Simulation summary

Calculations on YAlN2 (P3m1) with PET-OMat-S+D3(BJ) (machine-learned potential) yield a softest optical mode frequency at q = 0 (negative if unstable) of 36.89 cm⁻¹. Calculations on AsGaInN (#24) with DFT (PBEsol) yield a N(E_F) of 0.011 states/eV per atom. With DFT-LDA, we obtain for Ga₆InN₈Y (#111) (remark: doubtful: it includes the strain energy of another functional's geometry) a heat of formation of -0.68 eV per atom. Calculations on O₅WZr (#6) (+2% (001) biaxial strain) with PBE0@PBE yield a calculated band-gap energy of 3.07 eV. With DFT (PBEsol), we obtain for AgPS₂ (#148) a ρ of 4.240 g/cm^3, an average nearest-neighbor distance ⟨d_NN⟩ of 2.236 Å, a lattice parameter a of 13.37 Å, a unit-cell parameter c of 9.239 Å and an average P-site bond length (3 nearest neighbors) of 2.157 Å. With MACE-MPA-0 (machine-learned potential), we obtain for VNiSi (F-43m) a G_Hill of 61.03 GPa, a Hill-averaged Young's modulus of 163.3 GPa, a c11 of 228.8 GPa, a c12 of 136.9 GPa, a c44 of 73.82 GPa and a ν_H of 0.338. Calculations on Pt5Pd3Si8 (Pm) (at 4.5 GPa) with PET-OMat-S (machine-learned potential) yield a volume per atom of 14.9 Å³/atom. Calculations on O₄ScTa (#115) with DFT (PBE) yield a calculated minimum direct energy gap of 3.033 eV. With DFT (PBEsol), we obtain for C₃NTi₄ (#221) a density of electronic states g(E) within roughly 0.2 eV on either side of the Fermi level of 0.221 states/eV per atom. Calculations on C₂HfSi (#156) with DFT (PBEsol) yield a volume per atom of 13.0 Å³/atom. Calculations on HfO₆Pb₂Ti (#25) (+1.6% (001) biaxial strain) with DFT (PBE) yield a largest Pb–ligand distance in the first coordination shell of 2.972 Å and an out-of-plane strain normal to (001) of -2.162 %. Calculations on O3-NaO₂Sc (#166) (under uniaxial strain of +2.4% in the [0001] direction, other dimensions fixed) with PET-MAD-S 1.6+D3(BJ) (machine-learned potential) yield a softest optical mode frequency at q = 0 (negative if unstable) of 165.5 cm⁻¹. With PET-OMAD-S (machine-learned potential), we obtain for B2 AlPt (-1.5% (001) biaxial strain) (remark: without LO-TO splitting) a highest-frequency Γ mode without LO–TO splitting of 233 cm⁻¹. With rVV10, we obtain for Se₄Ta₃Te₄W (#156) ([0001] axis strained uniaxially by +1%) (remark: doubtful) a density of electronic states g(E) within roughly 0.4 eV on either side of the Fermi level of 0.602 states/eV per atom. Calculations on Ba₂F₂Mn₂OSe₂ (#139) (non-spin-polarized) with LDA+U (remark: doubtful: it includes the strain energy of another functional's geometry) yield a ΔE vs. FM start of 2930 meV per Mn atom. Calculations on Ge₂Si₄W₃ (#8) with DFT (PBE) yield a density of electronic states g(E) within roughly 0.2 eV on either side of the Fermi level of 0.145 states/eV per atom. As measured, Se2Sn (phase not stated) has a band gap of 1.0 eV (indirect, bulk). With DFT-LDA, we obtain for Se₂Sn (#122) (remark: doubtful: it relaxed to a cell whose proportions differ from the given one's by over 8%) a calculated band-gap energy of 0.77 eV. In experiments on GeS (Pnma), the smallest direct gap is 1.6 eV (single crystal, room-temperature absorption). Calculations on orthorhombic GeS (#62) with hybrid DFT (HSE06) yield a calculated minimum direct energy gap of 1.780 eV. With DFT (PBE), we obtain for HfN₈Si₅ (#82) (remark: doubtful) a directionally averaged hole effective mass (harmonic mean) of 1.905 m_0. With DFT (PBE), we obtain for MgO₂Zn (#166) ([0001] axis strained uniaxially by +4.5%) a static ε_r of 22.1. Calculations on a 2D slab of PtSe₄Sn (biaxial strain ε_∥ = +2%) with DFT-LDA yield a calculated band-gap energy of 0.86 eV. With PBE0@PBE, we obtain for S₇SeSn₄ (#160) ([11̄00] axis strained uniaxially by -0.75%) a calculated minimum direct energy gap of 2.454 eV. Calculations on tetragonal ClLaO (-3% (001) biaxial strain) with HSE06@PBE yield a calculated band-gap energy of 6.12 eV. Calculations on CsO₆VW (#74) with PBE+U yield a largest local spin magnetic moment μ_spin of 0.000 μ_B. With DFT (PBE), we obtain for TaNbW2Mo2 (Amm2) a calculated band-gap energy of 0.00 eV. With DFT (PBE), we obtain for CsHgI₆PdRb (#119) a lattice parameter a of 8.640 Å, a unit-cell parameter c of 11.96 Å, a ρ of 4.785 g/cm^3 and an average nearest-neighbor distance ⟨d_NN⟩ of 2.996 Å. Calculations on CoNiSn₂ (#25) ([100] axis strained uniaxially by +1.2%) with DFT (PBE) yield a largest Co–ligand distance in the first coordination shell of 3.051 Å and a ⟨ε_⊥⟩ of -0.543 %. With PBE+D3(BJ), we obtain for InAlPSb (Pmm2) (remark: doubtful: it includes the strain energy of another functional's geometry) a heat of formation of -0.16 eV per atom. With PBE+D3(BJ), we obtain for Al2AsSb (P3m1) (remark: doubtful: it includes the strain energy of another functional's geometry) a heat of formation of -0.21 eV per atom. With PET-OMat-S (machine-learned potential), we obtain for MgCuBiBr (P4/mmm) a volume per atom of 24.6 Å³/atom. Experiment gives BiS2Tl (R-3m) a band gap of 0.4 eV. Calculations on BiS₂Tl (#166) with GW (G0W0@PBEsol) yield a calculated band-gap energy of 0.85 eV. Calculations on TiVFe2 (P4/mmm) (+2% biaxial strain in the (001) plane) with DFT (PBEsol) yield an out-of-plane strain normal to (001) of -1.917 %.